Calculated properties

A 2D sheet of HfZrS2Te2 (P2/m, monoclinic) (3 layers) was studied in MS2, where its work function equals 5.15 eV.
Within PBEsol, the neutral Ag vacancy (V_Ag) (site 3 of 3) in Ag6TaNbS8 (P-4m2, tetragonal) (32-atom cell, from the pure elements) is found to have a formation energy of 1.07 eV.
Within WC, Cs2K2CdAsP (R3m, rhombohedral) is found to have a volume of 40.5 Å³ per atom.
CsH2N (P1, triclinic) was studied in HSE06, where its calculated widest gap near the Fermi level equals 3.106 eV and its calculated gap between filled and empty levels equals 3.106 eV.
Within optB88-vdW, a neutral Sn antisite on the Ti site (Sn_Ti) in Zr3TiC2Sn2 (P3m1, trigonal) (32-atom cell) is found to have a density of states within about 0.4 eV of the Fermi level of 0.434 states/eV per atom.
Sn substituting for Sb in PdPtSb2 (P-3m1) (1 in 18) was studied in WC (remark: doubtful: it includes the strain energy of another functional's geometry), where its substitution energy equals -0.34 eV.
Within r2SCAN, Y3Ag3Si2Ge (P31m, trigonal) is found to have a lattice constant a of 7.077 Å and a lattice constant c of 4.203 Å.
Within vdW-DF-cx, Se incorporated on the Zn sublattice (Se_Zn) in ZnAl2O4 spinel (Fd-3m, cubic) (1 in 4) (remark: doubtful: it includes the strain energy of another functional's geometry) is found to have a substitution energy of 5.46 eV.
Within PBEsol, URhSn (P-62m, hexagonal) is found to have a density of 12.59 g/cm³, a mean distance to the nearest neighbour of 2.803 Å, a lattice constant a of 7.213 Å, a lattice constant c of 4.037 Å and a mean distance from Rh to its 9 nearest neighbours of 2.864 Å. Experiment gives it a = 7.358, c = 3.983 Å (85 K, neutron powder diffraction).
Within optB88-vdW, the (1 1 0) face of CoNiCu (P4mm, tetragonal) (3.5 Å film) is found to have a density of states within about 0.2 eV of the Fermi level of 1.374 states/eV per atom, a spin polarisation near the Fermi level of -67.28 % and a largest spin moment on one atom of 1.804 μB.
Within r2SCAN, the (0 1 0) face of CaRh2B2 (Fddd, orthorhombic) (9.2 Å film) is found to have a calculated band gap of 0.00 eV.
The (11-20) face of MgCN2 (P63/mmc, hexagonal) (4.9 Å film) was studied in HSE06, where its electron affinity equals 1.80 eV.
Within PBEsol, Sn substituting for Bi (5-fold site) in Ba2SrPd4Bi3 (C222) (1 in 9) is found to have a density of states within about 0.4 eV of the Fermi level of 0.484 states/eV per atom.
Within WC, a neutral Ag vacancy in CsAgCl2 (P4/nmm) (32-atom cell) (remark: doubtful) is found to have a net spin moment of the cell of 0.000 μB and a largest spin moment on one atom of 0.000 μB.
Within r²SCAN+rVV10, Pb incorporated on the Sn sublattice (Pb_Sn) (3-fold site) in Sn3O4 (P21/c, monoclinic) (1 in 12) is found to have a calculated widest gap near the Fermi level of 2.160 eV and a calculated gap between filled and empty levels of 2.160 eV. Experimentally, Sn3O4 (P21/c) has a band gap of 2.61 eV (nanostructure, diffuse reflectance).
Within PBEsol, Ag incorporated on the Pt sublattice (Ag_Pt) in Sr2CaPt6PdB2 (C2/m, monoclinic) (1 in 18) is found to have a substitution energy of 1.37 eV.
Within HSE06, Ti4PbSiN2 (P2/m, monoclinic) is found to have a volume of 13.6 Å³ per atom.
Within HSE06, MgZnHf2N4 (C2, monoclinic) is found to have a volume of 13.7 Å³ per atom.
The (0 0 1) face of MnGaSn (I4/mmm, tetragonal) (6.1 Å film) was studied in PET-OMat-S (machine-learned potential), where its surface energy equals 0.56 J/m².
Within LDA, a 2D sheet of TaW2S4Se2 (Cm, monoclinic) (2 layers) is found to have a density of states within about 0.2 eV of the Fermi level of 0.358 states/eV per atom.
Within r2SCAN, a neutral Ba vacancy in BaNbAs (P4/nmm) (24-atom cell, from the pure elements) is found to have a formation energy of 2.21 eV.
W4Se5Te3 (Cm, monoclinic) was studied in MACE-MPA-0+D3(BJ) (machine-learned potential), where its bulk modulus equals 65 GPa.
The (1 1 0) face of Ba2IrO6 (Fm-3m, cubic) (8.6 Å film) was studied in r2SCAN, where its mean distance to the nearest neighbour equals 2.056 Å, its distance between the film's outermost nuclei equals 8.267 Å and its shortest distance between two atoms equals 1.807 Å.
Within r²SCAN+rVV10, CaMnCl6 (C2, monoclinic) is found to have a largest spin moment on one atom of 2.993 μB.